DFT-r2SCAN predicts that tetragonal OsLi₂Si (I4/mmm, #139) has a volume of 16 Å³ per atom.

DFT-r2SCAN gives Hf3N4 (Pnma) a volume of 12 Å³ per atom. In the lab, Hf3N4 (I-43d) shows a volume of 10.75 Å³/atom (diffraction).

DFT-r2SCAN gives hexagonal Pd₅Ca (P6/mmm, #191) a volume of 18 Å³ per atom. As measured, Pd5Ca (P6/mmm) has a volume of 16.15 Å³/atom (diffraction).

DFT-r2SCAN gives orthorhombic Zn₂NiBa₃ (Cmcm, #63) a volume of 35 Å³ per atom.

DFT-r2SCAN gives Sc6Ta3C6S2Cl (P-3m1) a volume of 14 Å³ per atom.

DFT-r2SCAN gives ZnAlON (Pmn21) a volume of 11 Å³ per atom.

r²SCAN+rVV10 gives trigonal (CH₄)₂(S₆) (P3̄, #147) a volume of 15 Å³ per atom.

DFT-r2SCAN gives orthorhombic Ta₄LiKTe₃ (Cmcm, #63) a volume of 25 Å³ per atom.

DFT-r2SCAN gives rhombohedral Al₃YC₃ (R3m, #160) a volume of 13 Å³ per atom.

DFT-r2SCAN gives hexagonal CoLi₂N (P6/mmm, #191) a volume of 11 Å³ per atom.

r²SCAN+rVV10 predicts that orthorhombic TiCu₂RaS₄ (P222₁, #17) has a volume of 24 Å³ per atom.

r²SCAN+rVV10 predicts that NbGaSb (P4/nmm) has a volume of 19 Å³ per atom.

DFT-HSE06 gives Mg2ZnTe3O12 (P2/c) a volume of 11 Å³ per atom.

DFT-r2SCAN gives trigonal Ti₃Mg₄N₄ (P3̄m1, #164) a volume of 13 Å³ per atom.

DFT-r2SCAN predicts that triclinic Ti₉Hf₃K₄N₁₆ (P1, #1) has a volume of 12 Å³ per atom.

DFT-r2SCAN predicts that orthorhombic Pt₃NiW₂ (Pmmn, #59) has a volume of 14 Å³ per atom.